| Crystal | Space group | System | measured | Theory | Remark | Result |
|---|---|---|---|---|---|---|
| open-framework Si (Si24) | Cmcm | - | Si (Fd-3m): volume = 20.02 Å³/atom (298 K, diffraction) | EDIP (force field) | - | volume 22.3 A^3/atom |
| bismuth indium sulfide BiInS3 | - | ultrathin sheet | - | HSE06+D4 | - | computed Eg^dir 2.477 eV |
| tetragonal Al3PAs2 | I-4m2 | - | - | PET-OMat-S (machine-learned potential) | - | bulk modulus 72 GPa |
| orthorhombic LiBVO4 | Pnma | - | - | r²SCAN | - | maximum local spin moment 1.080 μ_B |
| cubic bismuth antimonide BiSb | Fm-3m | - | - | PBEsol | doubtful | N(E) within ~0.2 eV of EF 0.197 states/eV per atom; relative energy vs. the R3m polymorph 43.49 meV atom⁻¹ |
| α-Ti | - | - | - | revTPSS | - | N(E) within ~0.2 eV of EF 1.022 states/eV per atom; Fermi velocity averaged over the Fermi surface 2.853 10⁵ m/s |
| tetragonal strontium hafnium zirconium oxide Sr2HfZrO6 | I4/m | - | - | PW91 | doubtful | directional harmonic mean hole mass ⟨1/mh*⟩⁻¹ 2.422 m₀ |
| gamma-TiCu | P4/nmm | - | melting point = 985 °C (B11, congruent) | PBEsol | - | N(E) within ~0.2 eV of EF 0.602 states/eV per atom; Fermi velocity averaged over the Fermi surface 3.928 10⁵ m/s; m.p. 1201 K |
| rhombohedral calcium oxide Ca2O | R-3m | on the lattice of Ca2N | - | PBE+D3(BJ) | - | ρλ perpendicular to the c-axis 28.55 10⁻¹⁶ Ω m²; ρ0 × λ (∥ c) 78.69 10⁻¹⁶ Ω m² |
| rhombohedral cadmium mercury selenide CdHgSe2 | R3m | - | - | PBE | - | relative energy vs. the P3m1 polymorph -3.49 meV atom⁻¹ |
| orthorhombic GeSi3 | Fmm2 | - | - | GFN1-xTB (tight binding) | - | volume 23.7 A^3/atom |
| monoclinic NaYC2O6 | C2 | +1.6% uniaxial strain along [100], other dimensions held | - | PBE | - | directional harmonic mean hole mass ⟨1/mh*⟩⁻¹ 3.836 m₀; E(ε) − E(0) 0.676 meV atom⁻¹; uniaxial tensile stress (negative in compression) 1.480 GPa |